Simulation summary

r2SCAN gives Ti2Cu2P3 (space group R-3m) a K$_0$ of 140 GPa.

r²SCAN+rVV10 predicts that 4H-SnS2 (space group P63mc) has a K$_0$ of 36 GPa. As measured, SnS2 (berndtite, P-3m1) has a bulk modulus of 29 GPa (single crystal, linear P-V fit to 5 GPa, static compression).

r2SCAN predicts that Au$_2$Hf$_3$N$_2$ (space group Pmmn) has a K$_0$ of 192 GPa.

r²SCAN+rVV10 predicts that Ga2Se5 (space group C2) has a K$_0$ of 20 GPa.

r2SCAN predicts that Sc$_3$Y$_2$O$_7$ (space group C2/m) has a K$_0$ of 185 GPa.

r2SCAN predicts that Sn$_2$Hf$_5$N$_4$ (space group P-6m2) has a K$_0$ of 168 GPa.

r²SCAN+rVV10 gives K9HC13O(OH)8 (space group P-1) a K$_0$ of 38 GPa.

r²SCAN+rVV10 gives ZrTiO4 (space group P2/c) a K$_0$ of 194 GPa. As measured, ZrTiO4 (columbite-type (alpha-PbO2), disordered cations, Pbcn) has a bulk modulus of 144 GPa (ceramic, 300 K, high-pressure x-ray diffraction).